formula; symmetry; system; observed; theory; result
ScGaAl2O6; R3; -; -; PBEsol; "a-axis lattice constant 4.979 Å; lattice parameter c 13.24 Å; density ρ 4.637 g cm⁻³; average nearest-neighbor distance 1.899 Å; shortest center-to-vertex distance in the Ga coordination polyhedron 1.948 Å; longest Ga–X distance (X = first-shell neighbor) 2.078 Å"
Br3Cl3Cs2Pb2; P-4m2; -; -; PBEsol; "a-axis lattice constant 5.748 Å; lattice parameter c 11.49 Å; density ρ 4.488 g cm⁻³; average nearest-neighbor distance 3.086 Å"
ordered Si0.5Ge0.25Sn0.25; P-4m2; -; -; PBE; "a-axis lattice constant 4.125 Å; lattice parameter c 5.852 Å; density ρ 4.127 g cm⁻³; average nearest-neighbor distance 2.500 Å; shortest center-to-vertex distance in the Si coordination polyhedron 2.470 Å; longest Si–X distance (X = first-shell neighbor) 2.590 Å"
S4SnW; Pmn21; -; -; rev-vdW-DF2; "a-axis lattice constant 3.450 Å; unit cell dimension b 6.586 Å; lattice parameter c 11.36 Å; density ρ 5.542 g cm⁻³; average nearest-neighbor distance 2.420 Å"
Ge4SSnTe4; R3m; -; -; rev-vdW-DF2; "a-axis lattice constant 4.192 Å; lattice parameter c 53.47 Å; density ρ 5.827 g cm⁻³; average nearest-neighbor distance 2.825 Å; shortest center-to-vertex distance in the Te coordination polyhedron 2.842 Å; longest Te–X distance (X = first-shell neighbor) 3.217 Å"
ordered Ge0.25Si0.75O2; C2/m; -; -; LDA; "a-axis lattice constant 8.420 Å; unit cell dimension b 5.451 Å; lattice parameter c 4.222 Å; density ρ 4.883 g cm⁻³; average nearest-neighbor distance 1.771 Å; interaxial angle β in the conventional cell 90.41 deg"
Nb2Pd3Se8; Pbam; -; -; PBE; "a-axis lattice constant 11.22 Å; unit cell dimension b 15.56 Å; lattice parameter c 3.612 Å; density ρ 5.985 g cm⁻³; average nearest-neighbor distance 2.493 Å"
Hf3NbO8; P-4m2; +0.8% biaxial strain in the (110) plane; -; r2SCAN; "a-axis lattice constant 3.566 Å; lattice parameter c 10.36 Å; density ρ 9.539 g cm⁻³; average nearest-neighbor distance 2.045 Å; shortest center-to-vertex distance in the Nb coordination polyhedron 2.033 Å; longest Nb–X distance (X = first-shell neighbor) 2.033 Å"
Ag8EuP4; I4/m; -; -; PBE+U; "a-axis lattice constant 10.86 Å; lattice parameter c 4.353 Å"
CaO6SrTi2; P4/mmm; at 1.5 GPa; -; r2SCAN; "a-axis lattice constant 3.876 Å; lattice parameter c 7.749 Å; density ρ 4.555 g cm⁻³; average nearest-neighbor distance 2.091 Å; shortest center-to-vertex distance in the O coordination polyhedron 1.913 Å; longest O–X distance (X = first-shell neighbor) 1.962 Å"
AgAl8CuNi2Pt4; Imm2; +1% biaxial strain in the (001) plane; -; PBE; "a-axis lattice constant 6.116 Å; unit cell dimension b 6.202 Å; lattice parameter c 11.98 Å; density ρ 9.392 g cm⁻³; average nearest-neighbor distance 2.591 Å; shortest center-to-vertex distance in the Al coordination polyhedron 2.554 Å"
ordered Sn0.25Si0.75O2; Fmm2; at 2 GPa; -; PBE; "a-axis lattice constant 5.456 Å; unit cell dimension b 13.05 Å; lattice parameter c 13.55 Å; density ρ 2.279 g cm⁻³; average nearest-neighbor distance 1.642 Å; shortest center-to-vertex distance in the O coordination polyhedron 1.604 Å"
Al3PAs2; Imm2; -1.5% uniaxial strain along [010]; -; PBEsol; "a-axis lattice constant 3.969 Å; unit cell dimension b 11.72 Å; lattice parameter c 5.649 Å; density ρ 3.308 g cm⁻³; average nearest-neighbor distance 2.395 Å; shortest center-to-vertex distance in the P coordination polyhedron 2.363 Å"
KMgP; P4/nmm; -1.5% biaxial strain in the (110) plane; unstrained KMgP (P4/nmm): a = 4.446, c = 7.544 Å; PBEsol; "a-axis lattice constant 4.402 Å; lattice parameter c 7.411 Å; density ρ 2.183 g cm⁻³; average nearest-neighbor distance 2.851 Å; shortest center-to-vertex distance in the Mg coordination polyhedron 2.613 Å; longest Mg–X distance (X = first-shell neighbor) 2.613 Å"
As5Ga3In3N; Pm; +1.6% uniaxial strain along [001]; -; PBEsol; "a-axis lattice constant 6.969 Å; unit cell dimension b 4.011 Å; lattice parameter c 9.953 Å; density ρ 5.624 g cm⁻³; average nearest-neighbor distance 2.339 Å; shortest center-to-vertex distance in the N coordination polyhedron 1.968 Å"
AsGa2In2N3; P3m1; at 3 GPa; -; r2SCAN+D3(BJ); "a-axis lattice constant 3.193 Å; lattice parameter c 14.02 Å; density ρ 6.520 g cm⁻³; average nearest-neighbor distance 2.064 Å; shortest center-to-vertex distance in the N coordination polyhedron 1.933 Å; longest N–X distance (X = first-shell neighbor) 2.156 Å"
ScInAlGaN4; Imma; +1.6% biaxial strain in the (010) plane; -; PBEsol; "a-axis lattice constant 6.235 Å; unit cell dimension b 6.175 Å; lattice parameter c 8.817 Å; density ρ 6.115 g cm⁻³; average nearest-neighbor distance 2.149 Å; shortest center-to-vertex distance in the In coordination polyhedron 2.293 Å"
ScInGa2O6; R3; +2.25% biaxial strain in the (0001) plane; -; PBEsol; "a-axis lattice constant 5.338 Å; lattice parameter c 13.52 Å; density ρ 5.903 g cm⁻³; average nearest-neighbor distance 1.992 Å; shortest center-to-vertex distance in the O coordination polyhedron 1.957 Å; longest O–X distance (X = first-shell neighbor) 2.266 Å"
MgZnO2; P4/mmm; -; -; PBEsol; "a-axis lattice constant 3.004 Å; lattice parameter c 4.238 Å; density ρ 5.283 g cm⁻³; average nearest-neighbor distance 2.119 Å; shortest center-to-vertex distance in the Zn coordination polyhedron 2.119 Å; longest Zn–X distance (X = first-shell neighbor) 2.124 Å"
CdCrSe2; R3m; +2% uniaxial strain along [11-20]; -; PBEsol; "a-axis lattice constant 4.144 Å; lattice parameter c 20.42 Å; density ρ 5.212 g cm⁻³; average nearest-neighbor distance 2.517 Å; shortest center-to-vertex distance in the Cd coordination polyhedron 2.616 Å; longest Cd–X distance (X = first-shell neighbor) 2.645 Å"
CaGeH2O4; I-42d; at 6 GPa; -; r2SCAN; "a-axis lattice constant 6.983 Å; lattice parameter c 6.356 Å; density ρ 3.830 g cm⁻³; average nearest-neighbor distance 1.415 Å"
ordered NiSe0.5S0.5; P-6m2; -; -; PBE; "a-axis lattice constant 3.570 Å; lattice parameter c 5.241 Å; density ρ 6.559 g cm⁻³; average nearest-neighbor distance 2.428 Å; shortest center-to-vertex distance in the S coordination polyhedron 2.414 Å; longest S–X distance (X = first-shell neighbor) 2.414 Å"
M'-LuTaO4; P2/c; +1% uniaxial strain along [010]; "LuTaO4 (M'-type fergusonite, P2/a, P2/c): a = 5.237, b = 5.424, c = 5.058 Å (ceramic, P2/a setting, powder XRD, on the paper's own axes); unstrained LuTaO4 (phase not stated): density 9.75 g/cm³"; PBEsol; "a-axis lattice constant 5.047 Å; unit cell dimension b 5.439 Å; lattice parameter c 5.219 Å; density ρ 9.792 g cm⁻³; average nearest-neighbor distance 1.971 Å; shortest center-to-vertex distance in the Lu coordination polyhedron 2.230 Å"
AlN2W; P3m1; -1.2% biaxial strain in the (0001) plane; -; r2SCAN; "a-axis lattice constant 2.942 Å; lattice parameter c 5.812 Å; density ρ 9.101 g cm⁻³; average nearest-neighbor distance 1.888 Å; shortest center-to-vertex distance in the Al coordination polyhedron 1.827 Å; longest Al–X distance (X = first-shell neighbor) 1.863 Å"